First-principles data

formula; space group; case; method; remark; result; experiment
monoclinic Sb₂O₄Se; C2/m; at 6 GPa; TPSS; -; calculated E_gap 0.00 eV; -
hexagonal HfTaN₂; P6̄m2; -; SevenNet-0 (machine-learned potential); -; V/N 11.1 Å³/atom; -
fcc metallic silver; -; -; TPSS; -; average electron speed at the Fermi level 14.42 10⁵ m/s; -
Sn2CSi5; Pm; -; DFT (PBE); -; ΔEf 0.33 eV atom⁻¹; -
ilmenite-type MnSnO3; R-3; +1.5% biaxial strain in the (0001) plane; LDA+U; -; magnetic moment per atom 0.00 μ_B/atom; -
Al2SbAs; P-4m2; -; PET-OMAD-S (machine-learned potential); -; V/N 25.9 Å³/atom; -
monoclinic SnMoSe₄; P2/m; -; r2SCAN+rVV10; -; density of states within about 0.2 eV of the Fermi energy 0.517 states/eV per atom; -
α-trizinc diphosphide; -; +1% biaxial strain in the (001) plane; DFT (PBEsol); -; "elastic strain energy 1.017 meV/atom; ⟨σ∥⟩ (tension positive) 1.076 GPa"; -
monoclinic PdNi₃Ge₂Si₂; Pm; +1.5% biaxial strain in the (010) plane; DFT (PBE); -; "density of states within about 0.2 eV of the Fermi energy 0.320 states/eV per atom; elastic strain energy 2.143 meV/atom; ⟨σ∥⟩ (tension positive) 1.172 GPa"; -
RbPb2AsBr2; P-6m2; -; DFT (PBEsol); -; V/N 32.5 Å³/atom; -
trigonal elemental selenium; P3₂21; -; r2SCAN+D3(BJ); -; V/N 28.5 Å³/atom; Se (P21/c): volume = 30.28 Å³/atom (diffraction)
monoclinic Mg₂Cd₃HgTe₆; Cm; +2% biaxial strain in the (100) plane; DFT (PBE); -; average electron effective mass 0.08 m₀; -
orthorhombic ordered Mg₀.₅Zn₀.₅F₂; Cmmm; -; DFT (PBE); doubtful; minimum optical phonon frequency ω_min at the Γ point (imaginary modes negative) 78.42 cm^-1; -
hexagonal NiPt; P6̄m2; +2.4% uniaxial strain along [0001]; r2SCAN meta-GGA; -; V/N 13.5 Å³/atom; -
Ni3Sb; P63/mmc; -; MACE-MPA-0 (machine-learned potential); -; V/N 12.9 Å³/atom; Ni3Sb (Pmmn): volume = 13.02 Å³/atom (diffraction)
tetragonal Li₂MgZrO₄; I4̄m2; +0.8% uniaxial strain along [001]; optB86b-vdW; -; "elastic strain energy 0.099 meV/atom; σ_uniaxial (tensile > 0) 0.793 GPa"; -
monoclinic ordered K₃Ta₀.₅Nb₀.₅O₈; C2; -3% biaxial strain in the (001) plane, other dimensions held; DFT (PBE); doubtful; reciprocal of the direction-averaged inverse hole effective mass 3.863 m₀; -
orthorhombic ordered Cd₀.₂₅Zn₀.₇₅Te; Amm2; +2.4% uniaxial strain along [001], other dimensions held; DFT (PBE); -; "average distance from each atom to its closest neighbor 2.714 Å; shortest Zn–neighbor distance in the first coordination shell 2.676 Å; distance from zinc to the furthest atom in its first coordination sphere 2.737 Å"; -
FePtNi6; Pmm2; -; DFT-LDA; doubtful: it includes the strain energy of another functional's geometry; ΔEf -0.03 eV atom⁻¹; -
monoclinic TaNbN; Cm; -; PET-OMAD-S (machine-learned potential); -; ΔEf -1.08 eV atom⁻¹; -
trigonal ordered Si₀.₅Ge₀.₅; P3m1; -; MACE-MPA-0 (machine-learned potential); -; ΔEf 0.02 eV atom⁻¹; -
tetragonal Ca₂Au₂Pb; P4/mbm; +2% uniaxial strain along [110], other dimensions held; DFT (PBE); doubtful; elastic strain energy 2.950 meV/atom; -
monoclinic AgHgAsTe₃; Cc; -; DFT (PBEsol); -; V/N 27.8 Å³/atom; -
orthorhombic sodium ferrate(V); Pmn2₁; -0.8% biaxial strain in the (001) plane; DFT-LDA; -; "maximum atom-resolved spin moment 1.918 Bohr magnetons; elastic strain energy 0.615 meV/atom; ⟨σ∥⟩ (tension positive) -0.934 GPa"; -